r2SCAN gives NiCu₂Al₃ (P3̄m1, trigonal) a cell volume per atom of 12.4 Å³/atom.
r2SCAN predicts that Au₂Al₂S₃Se (C2, monoclinic) has an orientationally averaged effective hole mass (harmonic average) of 0.724 m_0.
PET-OMat-S (machine-learned potential) predicts that Ti₂W₂Ru (I4/mmm, tetragonal) (remark: without LO-TO splitting) has a highest optical phonon frequency at Γ of 334 cm⁻¹.
PBEsol gives Ti2PtPd (Cmmm) (remark: without LO-TO splitting) a highest optical phonon frequency at Γ of 285 cm⁻¹.
WC predicts that Cs₂AlF₅ (P4/mmm, tetragonal) has a calculated E_gap of 6.11 eV.
GFN1-xTB (tight binding) predicts that Ge₅Sn₃ (R3m, rhombohedral) has a cell volume per atom of 27.3 Å³/atom.
SevenNet-0 (machine-learned potential) gives Mn₂FePb (P4/mmm, tetragonal) a cell volume per atom of 15.7 Å³/atom.
PET-OMAD-S (machine-learned potential) predicts that Ca₂SiAl (Cmcm, orthorhombic) has a cell volume per atom of 22.7 Å³/atom.
HSE06 gives In₄AlPAs₄ (Imm2, orthorhombic) (remark: without LO-TO splitting) a highest optical phonon frequency at Γ of 357 cm⁻¹.
r2SCAN+rVV10 gives Pb₃SnSe₃Te (R3m, rhombohedral) an orientationally averaged effective hole mass (harmonic average) of 0.100 m_0.
LDA+SOC gives Zr₆GaAl (P6̄m2, hexagonal) an electronic DOS in a window of about ±0.2 eV centered on the Fermi energy of 0.876 states/eV per atom.
As measured, Ti2N (I41/amd) has a volume of 12.58 Å³/atom (diffraction). BEEF-vdW gives Ti₂N (P3̄m1, trigonal) a cell volume per atom of 12.5 Å³/atom.
PBEsol predicts that MgSn₈ (I4/mmm, tetragonal) has a ΔEf of -0.04 eV/atom.
HSE06 gives MgS (Pmmn, orthorhombic) a calculated minimum direct energy gap of 4.445 eV.
r2SCAN+D3(BJ) predicts that Hf₄Se₄TeS₃ (P3m1, trigonal) has an orientationally averaged effective hole mass (harmonic average) of 0.280 m_0, an ω_max(Γ) of the simulation cell of 301.2 cm⁻¹ and a mixing energy relative to HfSeTe and HfSeS in the P3m1 structure of 8.012 meV atom⁻¹.
SevenNet-0 (machine-learned potential) gives Mg₆TiO₈ (Fm3̄m, cubic) ([001] axis strained by +1.5%, remaining dimensions unchanged) (remark: without LO-TO splitting) a highest optical phonon frequency at Γ of 609 cm⁻¹.
Experimentally, CaSnO3 (perovskite, Pnma) has an optical gap of 4.44 eV. PBEsol gives CaSnO₃ (Cmcm, orthorhombic) a calculated E_gap of 2.52 eV.
r2SCAN+rVV10 predicts that TiTaN₂ (Pmmn, orthorhombic) has an electronic DOS in a window of about ±0.2 eV centered on the Fermi energy of 0.376 states/eV per atom.
r2SCAN+D3(BJ) predicts that 4H(a)-TaSe₂ ((0001) plane strained biaxially by -3%) (remark: without LO-TO splitting) has a highest optical phonon frequency at Γ of 286 cm⁻¹.
HSE12 gives Ag₂CuPS₄ (I4̄, tetragonal) a calculated E_gap of 2.82 eV.
HSE06 gives SiWO₅ (C2/c, monoclinic) a lattice constant a of 7.332 Å, a b-axis length of 7.630 Å, a c-axis length of 7.318 Å, a density ρ of 5.401 g cm⁻³, a mean NN distance of 1.696 Å and an interaxial angle β in the conventional cell of 118.7 degrees.
HLE17 gives HfSnS₄ (P3̄m1, trigonal) a calculated E_gap of 1.46 eV.
PBEsol gives Zr₂MgIn (Cmmm, orthorhombic) (remark: without LO-TO splitting) a highest optical phonon frequency at Γ of 272 cm⁻¹.
MS-B86bl predicts that Ca2CuNiGe2 (P-4m2) has a cell volume per atom of 19.9 Å³/atom.